Computed values

In3GaAlAs5 (R3m), on the lattice of In3GaAlP5 / PBEsol / computed E_g^dir: 0.229 eV
K4SiGeP4 (I222), +2% uniaxial strain along [001], other dimensions held / PBEsol / computed E_g^dir: 1.410 eV
Zn3Se2Te (No. 25) / HSE06 / computed E_g^dir: 2.008 eV
InIrZrMg (No. 216) / HLE17 / computed E_g^dir: 1.060 eV
VAuBeO4 (No. 82), lattice fixed to that of BeAgVO4 / HISS+SOC / computed E_g^dir: 2.682 eV
Zn4MgSeTe4 (No. 44) / LDA / computed E_g^dir: 1.121 eV
rhombohedral Al4C3 (R-3m), +1% uniaxial strain along [11-20] / PBEsol / computed E_g^dir: 1.924 eV
In2Ga2P3As (Cmm2), on the lattice of In2Ga2P3Sb / M06-SX / computed E_g^dir: 1.145 eV
hafnon (HfSiO4) / HSE06 / computed E_g^dir: 7.646 eV
Al2InP3 (No. 44) / PBEsol+D3 / computed E_g^dir: 1.543 eV
Zn2Hg2S3Se (No. 160) / B1WC / computed E_g^dir: 1.099 eV
wolframite-type MoMgO4, ε_biax = -1.2% in the (001) plane / HSE06 / computed E_g^dir: 3.965 eV [experiment: unstrained MoMgO4 (C2/m): band gap = 4.97 eV (single crystal, optical absorption edge)]
ZrLa2CaO6 (No. 148) / HISS / computed E_g^dir: 6.791 eV / directionally averaged hole effective mass (harmonic mean): 1.720 m_e
Ge3SeTe2 (No. 15) / MS1 / computed E_g^dir: 0.280 eV
HfGe2TiO8 (Imm2) / r²SCAN / computed E_g^dir: 2.131 eV
YK2O6Br (No. 225), lattice fixed to that of K2YO6I / HSE06 / computed E_g^dir: 2.056 eV